First-principles data

scheelite-type BiF₄Li | r²SCAN | constant-volume temperature coefficient of the bandgap at 300 K -1.50 meV/K | band gap ZPR at fixed lattice parameters -872 meV | electron-phonon renormalization of the band gap at 300 K (fixed lattice) -1110 meV
zirconium oxide (Zr₃O₂) in R3̄c, #167 | r²SCAN | average volume per atom 14.4 Å³ per atom
thallium protactinium fluoride (Tl₂PaF₇) in C2/c, #15 | r²SCAN | maximum phonon wavenumber 536 cm^-1
lanthanum nickel silicide (LaNiSi₂) in Cmcm, #63 | r²SCAN | intrinsic resistivity at 300 K 24.0 μΩ·cm
AgSiF6 in P-1, at 300 K | r²SCAN | phonon thermal conductivity 3.4 W/(m·K) | κ_lat without phonon-isotope scattering 3.4 W/(m·K) | phonon thermal conductivity κph in grains of size 100 nm 2.8 W/(m·K) | thermal diffusivity of the lattice 1.3 mm²/s | volumetric heat capacity at constant volume 2.64 MJ/(m³ K) | heat-capacity-weighted anharmonic phonon linewidth as a percentage of frequency 3.2
calcium palladium oxide (Ca₂PdO₄) in Pbam, #55 | r²SCAN | vibrational free energy F_vib at T = 50 K 65 meV atom⁻¹ | vibrational free energy F_vib at T = 100 K 64 meV atom⁻¹ | vibrational free energy F_vib at T = 200 K 56 meV atom⁻¹ | vibrational free energy F_vib at T = 298 K 42 meV atom⁻¹ | vibrational free energy F_vib at T = 600 K -40 meV atom⁻¹ | vibrational free energy F_vib at T = 1000 K -204 meV atom⁻¹
CsBa2Cr2F11 in I4/mmm | r2SCAN+U | maximum phonon wavenumber 645 cm^-1 | frequency of the highest longitudinal optical (LO) mode at the Γ point 645 cm^-1 | average phonon wavenumber 253 cm^-1 | Debye temperature θD from the average phonon frequency 485 K | width of the largest phonon bandgap 82 cm^-1 | zero-point energy (ZPE) 47.1 meV atom⁻¹
Ba4Ir3TaO12 in R-3m | r²SCAN | single-axis rms displacement u_rms (Ba, 0 K) 0.037 Å | single-axis rms displacement u_rms (Ir, 0 K) 0.025 Å | single-axis rms displacement u_rms (Ta, 0 K) 0.026 Å | single-axis rms displacement u_rms (O, 0 K) 0.057 Å
HfZr2B6 in P6/mmm | PBEsol + SOC | unscreened plasma frequency 4.4 eV | RMS Fermi speed 0.91 ×10⁶ m/s | ħω_ln 43 meV | coupling-weighted RMS phonon energy 57 meV | λ⟨(ħω)²⟩ 380 meV² | energy below which phonons contribute 50% of the EPC constant λ 34 meV
γ-TiCu in P4/nmm, Ti 2p core level, reference: titanium, in space group 194 | r²SCAN | Fermi-level-referenced binding energy (BE) 453.77 eV | core-level shift -0.03 eV | core-level shift excluding final-state screening -0.08 eV | screening contribution to ΔEB 0.05 eV
CoO₆P₂ in C2/c, #15 | r2SCAN+U | vibrational free energy F_vib at T = 50 K 97 meV atom⁻¹ | vibrational free energy F_vib at T = 100 K 95 meV atom⁻¹ | vibrational free energy F_vib at T = 200 K 88 meV atom⁻¹ | vibrational free energy F_vib at T = 298 K 75 meV atom⁻¹ | vibrational free energy F_vib at T = 600 K 3 meV atom⁻¹ | vibrational free energy F_vib at T = 1000 K -142 meV atom⁻¹
Sr2ScAlO5 in Ima2 | r²SCAN (remark: signs depend on the cell's orientation) | piezoelectric modulus e15 -0.46 C/m2 | piezoelectric modulus e24 -0.18 C/m2 | piezoelectric modulus e31 -0.80 C/m2 | piezoelectric modulus e32 -0.57 C/m2 | piezoelectric modulus e33 -0.12 C/m2
CaTi4O9 in P4/n, electrons | HSE06 + SOC | S (900 K, doping 1e+18 cm⁻³) -714 uV/K | S (900 K, doping 1e+19 cm⁻³) -516 uV/K | S (900 K, doping 1e+20 cm⁻³) -317 uV/K | S (900 K, doping 1e+21 cm⁻³) -123 uV/K
I₂OTa in C2/m, #12 | r2SCAN+rVV10 | average second-order on-site IFC of Ta atoms 302 N/m | average second-order on-site IFC of O atoms 199 N/m | average second-order on-site IFC of I atoms 95 N/m
Sn(PO4)F in Pnma | r²SCAN | rms displacement u_rms of O along [100] at T = 298 K 0.120 Å | b-axis RMS displacement of O at 298 K 0.111 Å | u_rms,∥c(O, 298 K) 0.095 Å | rms displacement u_rms of F along [100] at T = 298 K 0.073 Å | b-axis RMS displacement of F at 298 K 0.136 Å | u_rms,∥c(F, 298 K) 0.104 Å
AsBaMgSbSr in Cmc2₁, #36 | r2SCAN+rVV10 and r2SCAN | maximum longitudinal piezoelectric coefficient e33* 0.40 C/m2 | maximum longitudinal piezoelectric strain coefficient 12.8 pC/N | maximum shear piezoelectric charge constant 28.1 pC/N | magnitude of the hydrostatic piezoelectric coefficient dh 0.7 pC/N | maximum longitudinal piezoelectric voltage coefficient 90.9 mV m/N | largest electromechanical coupling k_t² 2.1 %
AsF₅ in P6₃/mmc, #194 | r2SCAN+rVV10 | maximum phonon wavenumber 832 cm^-1 | frequency of the highest longitudinal optical (LO) mode at the Γ point 831 cm^-1 | average phonon wavenumber 342 cm^-1 | Debye temperature θD from the average phonon frequency 656 K | width of the largest phonon bandgap 209 cm^-1 | zero-point energy (ZPE) 63.6 meV atom⁻¹
anatase HfO2 in I41/amd | r²SCAN (remark: without LO-TO splitting) | highest phonon wavenumber at q = 0 (without LO–TO splitting) 655 cm^-1 [measured: HfO2 (P21/c): highest zone-centre phonon = 773 cm⁻¹ (Raman scattering)]
ClDyS in P2₁/c, #14 | r²SCAN | Froehlich coupling parameter of the electron polaron 2.78 | polaron binding energy for electrons 99 meV | effective mass of the electron polaron 2.3 mₑ | Fröhlich α (holes) 3.13 | Eb (hole polaron) 111 meV | polaron effective mass mp* (holes) 3.7 mₑ
AlB₆BiO₁₈Sr₆ in R3̄, #148 | HSE | clamped-ion dielectric permittivity ε(∞) 3.08 | refractive index n 1.75 | birefringence 0.044 | sub-bandgap reflectance 0.075 | electronic part of the polarisability (αel) 38.6 Å³ per formula unit
cesium gold oxide (Cs₇Au₅O₂) in Immm, #71 | r2SCAN + SOC (remark: The undoped crystal's own electrons and holes change the coefficient by 10 μV/K or more up to 10¹⁹ per cm³ at 900 K, and the second set's often at heavier doping and lower temperature too. Those values, of which some even have their sign reversed, hang on the gap, and on giving electrons and holes the same relaxation time. r2SCAN usually makes a gap too narrow. HSE06 gives these bands a gap of 1.71 eV) | Seebeck coefficient along a at zero doping and T = 600 K -536 uV/K | Seebeck coefficient along a at zero doping and T = 900 K -406 uV/K | intrinsic b-axis thermopower at 600 K -820 uV/K | intrinsic b-axis thermopower at 900 K -612 uV/K | thermoelectric power of the undoped crystal parallel to the c axis at 600 K -913 uV/K | thermoelectric power of the undoped crystal parallel to the c axis at 900 K -640 uV/K
kieserite (MgSO₄·H₂O) | r²SCAN | distance to the convex hull 0.0 meV atom⁻¹ | cohesive energy of the solid 4.41 eV/atom | D_calc 2.58 g/cm^3 [measured: density = 2.55 g/cm³ (kieserite)]
1T-CCl₂Gd₂ in P3̄m1, #164, at a temperature of 600 K | r2SCAN+rVV10 | intragrain lattice thermal conductivity along a for a grain size of 100 nm 3.1 W/(m·K) | phonon thermal conductivity in the b direction inside one 100 nm grain 3.1 W/(m·K) | κL along c in a single 100 nm grain 0.39 W/(m·K)
MnHfSnO6 in P42nm | r2SCAN+U and HSE06 | clamped-ion dielectric permittivity ε(∞) 5.15 | ε0 − ε∞ 12.8 | refractive index n 2.27 | birefringence 0.135 | sub-bandgap reflectance 0.151 | electronic part of the polarisability (αel) 14.1 Å³ per formula unit